* cubic Mg₆Ga₂N (Fm-3m, No. 225): r²SCAN electron-phonon mass enhancement parameter λ 0.453, electron MFP at 300 K 8.247 nm
* orthorhombic CaBi₂S₄ (Cmcm, No. 63): PBEsol (remark: doubtful) harmonic mean of the directional hole effective masses 0.571 m0
* orthorhombic BaSrCu₄ (Immm, No. 71): PBEsol V/N 22.3 A^3/atom
* hexagonal Hf₂Ti₂Al₃ (P6/mmm, No. 191): HSE06 V/N 17.6 A^3/atom
* hexagonal MoN (molybdenum mononitride) (P6₃/mmc, No. 194), uniaxial strain ε = -0.75% along [0001]: PBEsol DOS near E_F (about ±0.2 eV) 0.375 states/eV per atom, elastic strain energy 1.312 meV atom⁻¹, uniaxial stress (tension positive) -5.512 GPa
* CuGeAsTe (R3m): HSE06 formation energy from the elements -0.08 eV per atom
* tetragonal TiNbCu₆ (P4/mmm, No. 123): r2SCAN+rVV10 formation energy from the elements 0.00 eV per atom
* trigonal YGa₄ScN₆ (P3m1, No. 156): GW (G₀W₀@PBE) calculated electronic band gap 2.95 eV
* rhombohedral CsYS₂ (R-3m, No. 166): PBEsol lowest ω_opt(Γ) (< 0 if imaginary) 63.39 cm⁻¹, ε_∞ (isotropic average) 5.226, long-wavelength index of refraction (isotropic average) 2.286, signed birefringence (n_ε − n_ω) -0.151
* tetragonal La₂W₄PbSiGe₂C₂ (I4mm, No. 107): HSE06 formation energy from the elements -0.22 eV per atom
* tetragonal CaCu₂SiTe₄ (I-42m, No. 121): HSE06 calculated minimum direct band gap 2.236 eV, harmonic mean of the directional hole effective masses 0.486 m0
* rhombohedral Zn₅S₂Se₃ (R3m, No. 160): HSE06 calculated minimum direct band gap 2.515 eV [experiment: ZnS0.4Se0.6 (alloy, F-43m): band gap 2.83 eV (film, optical transmittance)]
* rutile SnO2 (P42/mnm), -2.4% biaxial strain in the (100) plane: r2SCAN-L calculated minimum direct band gap 1.555 eV [experiment: unstrained SnO2 (rutile, P42/mnm): band gap 3.5 eV]
* Nb5Ni (Cmmm), at 15 GPa: r²SCAN (remark: without LO-TO splitting) highest optical phonon frequency at Γ 281 cm⁻¹
* Ge3N4 (I-43d): AM05 (remark: doubtful: it includes the strain energy of another functional's geometry) energy per atom referenced to the P63/m structure 40.40 meV atom⁻¹
* monoclinic Cu₂HfTe₃ (P2₁/m, No. 11): PET-OMat-S (machine-learned potential) formation energy from the elements -0.42 eV per atom
* SiC (P3m1): PET-OMat-S (machine-learned potential) V/N 10.5 A^3/atom [experiment: SiC (R3m): volume 10.33 Å³/atom (diffraction)]
* MgMnP (P4/nmm): HSE06 (remark: doubtful) lowest ω_opt(Γ) (< 0 if imaginary) 154.4 cm⁻¹
* tetragonal Rb₂ScCl₅ (P4/mmm, No. 123): PBEsol second-order elastic constant C33 59.24 GPa, second-order elastic constant C44 1.93 GPa, ν_H 0.322
* tetragonal MgRh₂Si (P4/mmm, No. 123): optPBE-vdW V/N 14.1 A^3/atom
* PbCO2Cl (C2/m), -1% biaxial strain in the (010) plane: PBEsol V/N 15.9 A^3/atom
* hexagonal TaRu₂ (P-6m2, No. 187): PBEsol calculated density 14.36 g/cm^3, average nearest-neighbor distance 2.679 angstrom, unit-cell edge length a 2.774 angstrom, c-axis length 13.29 angstrom, average Ta-site bond length (12 nearest neighbors) 2.785 angstrom
* AlB2As3 (I-4m2), at 10 GPa: r²SCAN (remark: doubtful: two programs disagree under PBEsol) average lattice thermal conductivity at 300 K 109.5 W/(m·K), κ_lat ⊥ c at 300 K 129.0 W/(m·K), c-axis phonon thermal conductivity κ_ph at T = 300 K 70.35 W/(m·K), lattice thermal conductivity (κ_xx + κ_yy + κ_zz)/3 at 300 K with one isotope per element 111.2 W/(m·K)
* Sr4ZnCd (Cmmm): PBEsol DOS near E_F (about ±0.4 eV) 0.865 states/eV per atom, modulus of rigidity (Hill average) 13.88 GPa, E_Hill 33.79 GPa, ω_max(Γ) of the simulation cell 122.4 cm⁻¹, ν_H 0.217, aggregate compressional wave velocity V_P 3.111 km s⁻¹
* trigonal Ti₃VGa₂N₂ (P3m1, No. 156): r²SCAN V/N 12.5 A^3/atom
* tetragonal LiCaAs (P4/nmm, No. 129): r²SCAN V/N 28.4 A^3/atom
* tetragonal K₂AlGaSe₄ (I-4, No. 82): PBEsol+SOC conduction-band effective mass 0.26 m0
* tetragonal Mg₃AgZn₂ (P4/mmm, No. 123): HSE12+SOC calculated electronic band gap 0.00 eV
* orthorhombic La₂CuGa (Pmm2, No. 25): PBEsol formation energy from the elements -0.33 eV per atom
* trigonal Hf₂Co (P-3m1, No. 164), using the Hf₂Ru cell parameters: PBEsol average nearest-neighbor distance 2.686 angstrom, average Co-site bond length (14 nearest neighbors) 3.112 angstrom
* tetragonal Sc₂RhSn (P4/mmm, No. 123): PBEsol second-order elastic constant C13 85.67 GPa, second-order elastic constant C33 131.3 GPa, second-order elastic constant C44 36.22 GPa, directionally averaged bare plasma frequency 4.006 eV, ω_p (basal plane) 3.819 eV, c-axis Drude plasma frequency 4.356 eV
* ε-titanium monoxide, -2.4% (10-10) biaxial strain, out-of-plane dimension fixed: r²SCAN average nearest-neighbor distance 1.980 angstrom, shortest Ti–neighbor distance in the first coordination shell 1.937 angstrom, first-shell Ti bond distance (max.) 2.065 angstrom